[DFT (r2SCAN)] MoV2TiO6 [R3] (remark: doubtful): lattice constant a = 5.023 Å, lattice constant c = 14.31 Å, density = 5.445 g/cm³, mean distance to the nearest neighbour = 1.980 Å, shortest distance from Ti to its first shell of neighbours = 1.922 Å, longest distance from Ti to its first shell of neighbours = 2.060 Å
[hybrid DFT (HSE06)] high-pressure clinoenstatite (MgSiO3) [C2/c], at 8 GPa: lattice constant a = 9.210 Å, lattice constant b = 8.638 Å, lattice constant c = 4.910 Å, density = 3.485 g/cm³, mean distance to the nearest neighbour = 1.682 Å, shortest distance from Mg to its first shell of neighbours = 1.982 Å [measured: MgSiO3 (phase not stated) at ambient pressure: density = 3.21 g/cm³ (293 K)]
[DFT (r2SCAN)] RuSrBa2O6 [I4/m], biaxial ε_∥ = -0.5%, (001) plane (remark: not the ground state): lattice constant a = 5.947 Å, lattice constant c = 8.720 Å, density = 6.023 g/cm³, mean distance to the nearest neighbour = 2.132 Å, shortest distance from Ru to its first shell of neighbours = 1.901 Å, longest distance from Ru to its first shell of neighbours = 1.952 Å
[DFT (r2SCAN)] InLuK2O4 [P2/m]: lattice constant a = 5.774 Å, lattice constant b = 3.343 Å, lattice constant c = 6.466 Å, density = 6.030 g/cm³, mean distance to the nearest neighbour = 2.360 Å, β of the conventional cell = 107.6 °
[DFT (r2SCAN)] AgNiSc2 [Fm-3m]: lattice constant a = 6.576 Å, density = 5.990 g/cm³, mean distance to the nearest neighbour = 2.848 Å
[DFT (r2SCAN)] ScInAl2N4 [P2/m], at 2 GPa: lattice constant a = 5.243 Å, lattice constant b = 3.053 Å, lattice constant c = 5.319 Å, density = 5.572 g/cm³, mean distance to the nearest neighbour = 2.107 Å, shortest distance from Al to its first shell of neighbours = 2.063 Å
[DFT-PBEsol] Bi2TmO4I [P4/mmm]: lattice constant a = 3.872 Å, lattice constant c = 9.511 Å, density = 9.056 g/cm³, mean distance to the nearest neighbour = 2.416 Å [measured: a = 3.883, c = 9.554 Å (diffraction)]
[hybrid DFT (HSE06)] Cd5ZnSSe5 [R3]: lattice constant a = 7.386 Å, lattice constant c = 20.85 Å, density = 5.333 g/cm³, mean distance to the nearest neighbour = 2.535 Å, shortest distance from Cd to its first shell of neighbours = 2.538 Å, longest distance from Cd to its first shell of neighbours = 2.666 Å
[DFT (r2SCAN)] In2HgCu2S5 [Cm]: lattice constant a = 20.69 Å, lattice constant b = 3.967 Å, lattice constant c = 5.593 Å, density = 5.385 g/cm³, mean distance to the nearest neighbour = 2.359 Å, β of the conventional cell = 105.4 °
[DFT (r2SCAN)] CuAgTiZr [P4mm]: lattice constant a = 3.263 Å, lattice constant c = 6.421 Å, density = 7.542 g/cm³, mean distance to the nearest neighbour = 2.744 Å, mean distance from Ti to its 14 nearest neighbours = 2.993 Å, mean distance from Zr to its 14 nearest neighbours = 3.073 Å
[DFT (r2SCAN)] AuIn2 [Fm-3m]: lattice constant a = 6.575 Å, density = 9.967 g/cm³, mean distance to the nearest neighbour = 2.847 Å, shortest distance from In to its first shell of neighbours = 2.847 Å, longest distance from In to its first shell of neighbours = 2.847 Å [measured: a = 6.5 Å (C1 (fluorite or antifluorite type)), density = 10.3 g/cm³]
[DFT (r2SCAN)] Cs2TiBr5I [I4mm], +0.5% biaxial strain in the (110) plane: lattice constant a = 7.813 Å, lattice constant c = 10.95 Å, density = 4.174 g/cm³, mean distance to the nearest neighbour = 2.853 Å, shortest distance from Cs to its first shell of neighbours = 3.886 Å, longest distance from Cs to its first shell of neighbours = 3.910 Å
[r²SCAN+D3(BJ)] ordered PtSSe0.5Te0.5 [Pm]: lattice constant a = 5.043 Å, lattice constant b = 3.726 Å, lattice constant c = 6.465 Å, density = 9.034 g/cm³, mean distance to the nearest neighbour = 2.481 Å, mean distance from Pt to its 6 nearest neighbours = 2.506 Å
[DFT (r2SCAN)] ordered Hf0.5Zr0.5O2 [Pmn21]: lattice constant a = 3.325 Å, lattice constant b = 5.549 Å, lattice constant c = 6.471 Å, density = 9.284 g/cm³, mean distance to the nearest neighbour = 2.137 Å
[DFT-PBEsol] FeMn [Pmmn]: lattice constant a = 2.445 Å, lattice constant b = 3.882 Å, lattice constant c = 4.234 Å, density = 9.158 g/cm³, mean distance to the nearest neighbour = 2.396 Å, mean distance from Fe to its 12 nearest neighbours = 2.420 Å
[DFT (r2SCAN)] MnFe2ZnN [P4/mmm], -1% biaxial strain in the (110) plane: lattice constant a = 3.766 Å, lattice constant c = 3.977 Å, density = 7.242 g/cm³, mean distance to the nearest neighbour = 2.055 Å, shortest distance from N to its first shell of neighbours = 1.883 Å, longest distance from N to its first shell of neighbours = 1.989 Å
[hybrid DFT (HSE06)] CaBa2B2S6 [C2/m]: lattice constant a = 11.52 Å, lattice constant b = 6.555 Å, lattice constant c = 8.066 Å, density = 3.291 g/cm³, mean distance to the nearest neighbour = 2.166 Å, β of the conventional cell = 118.8 °
[hybrid DFT (HSE06)] SrLa2SnO6 [R3]: lattice constant a = 5.985 Å, lattice constant c = 15.22 Å, density = 6.123 g/cm³, mean distance to the nearest neighbour = 2.178 Å
[DFT (r2SCAN)] B2NP [P-4m2]: lattice constant a = 2.902 Å, lattice constant c = 4.136 Å, density = 3.175 g/cm³, mean distance to the nearest neighbour = 1.738 Å, shortest distance from N to its first shell of neighbours = 1.688 Å, longest distance from N to its first shell of neighbours = 1.688 Å
[DFT (r2SCAN)] zinc-blende GaN [F-43m], +2.25% [111] uniaxial strain: lattice constant a = 4.529 Å, density = 5.988 g/cm³, mean distance to the nearest neighbour = 1.956 Å, shortest distance from Ga to its first shell of neighbours = 1.956 Å, longest distance from Ga to its first shell of neighbours = 1.977 Å, mean transverse strain = -0.367 % [measured: unstrained GaN (zincblende, F-43m): a = 4.49 Å, density = 6.095 g/cm³]
[DFT (r2SCAN)] wurtzite CdS [P63mc], +1% uniaxial strain along [0001]: lattice constant a = 4.154 Å, lattice constant c = 6.841 Å, density = 4.693 g/cm³, mean distance to the nearest neighbour = 2.549 Å, shortest distance from S to its first shell of neighbours = 2.549 Å, longest distance from S to its first shell of neighbours = 2.557 Å [measured: unstrained CdS (hexagonal, P63mc): density = 4.82 g/cm³ (298 K); unstrained CdS (wurtzite, P63mc): a = 4.13, c = 6.74 Å (300 K)]
[r²SCAN+D3(BJ)] Hf2TiS2Se4 [P3m1]: lattice constant a = 3.646 Å, lattice constant c = 18.13 Å, density = 6.246 g/cm³, mean distance to the nearest neighbour = 2.586 Å, shortest distance from S to its first shell of neighbours = 2.544 Å, longest distance from S to its first shell of neighbours = 2.544 Å
[DFT (r2SCAN)] Mo3Nb2 [R-3m], at p = 2 GPa: lattice constant a = 4.513 Å, lattice constant c = 13.91 Å, density = 9.615 g/cm³, mean distance to the nearest neighbour = 2.740 Å, shortest distance from Mo to its first shell of neighbours = 2.730 Å, longest distance from Mo to its first shell of neighbours = 2.802 Å
[DFT (r2SCAN)] WB2 [R-3m]: lattice constant a = 2.931 Å, lattice constant c = 11.56 Å, density = 11.90 g/cm³, mean distance to the nearest neighbour = 1.957 Å [measured: WB2 (hexagonal): density = 12.75 g/cm³]
[DFT (r2SCAN)] ordered PbSnS0.5Se1.5 [Pmm2], -0.75% [010] uniaxial strain: lattice constant a = 4.257 Å, lattice constant b = 6.038 Å, lattice constant c = 8.654 Å, density = 6.874 g/cm³, mean distance to the nearest neighbour = 2.915 Å, shortest distance from Se to its first shell of neighbours = 2.927 Å
[DFT (r2SCAN)] ordered Sc0.5In0.25Ga0.25N [P2/m], biaxial ε_∥ = +2.4%, (001) plane: lattice constant a = 5.546 Å, lattice constant b = 3.278 Å, lattice constant c = 5.504 Å, density = 5.853 g/cm³, mean distance to the nearest neighbour = 2.255 Å, shortest distance from Sc to its first shell of neighbours = 2.237 Å
[DFT (r2SCAN)] Sn4Ge7Si [P3m1]: lattice constant a = 4.186 Å, lattice constant c = 20.94 Å, density = 5.285 g/cm³, mean distance to the nearest neighbour = 2.547 Å, shortest distance from Sn to its first shell of neighbours = 2.600 Å, longest distance from Sn to its first shell of neighbours = 2.733 Å
[DFT (r2SCAN)] TaNb2SiC4 [P3m1]: lattice constant a = 3.296 Å, lattice constant c = 11.22 Å, density = 6.963 g/cm³, mean distance to the nearest neighbour = 2.015 Å
[HSE06+D3] ordered Sr0.5Ca0.5I2 [P2/m], biaxial ε_∥ = +2%, (100) plane: lattice constant a = 7.019 Å, lattice constant b = 4.741 Å, lattice constant c = 8.244 Å, density = 3.845 g/cm³, mean distance to the nearest neighbour = 3.196 Å, shortest distance from I to its first shell of neighbours = 3.170 Å
[DFT (r2SCAN)] BiLiS2 [R-3m], biaxial ε_∥ = -0.75%, (0001) plane: lattice constant a = 3.928 Å, lattice constant c = 19.02 Å, density = 5.489 g/cm³, mean distance to the nearest neighbour = 2.743 Å, shortest distance from S to its first shell of neighbours = 2.718 Å, longest distance from S to its first shell of neighbours = 2.818 Å
[DFT (r2SCAN)] α-AuTi: lattice constant a = 3.325 Å, lattice constant c = 6.088 Å, density = 12.08 g/cm³, mean distance to the nearest neighbour = 2.720 Å [measured: a = 3.33 Å (TiCu type (B11), room-temperature phase)]
[hybrid DFT (HSE06)] Ruddlesden–Popper CdCs2Cl4: lattice constant a = 5.334 Å, lattice constant c = 17.02 Å, density = 3.567 g/cm³, mean distance to the nearest neighbour = 2.877 Å [measured: a = 5.26, c = 16.88 Å (diffraction)]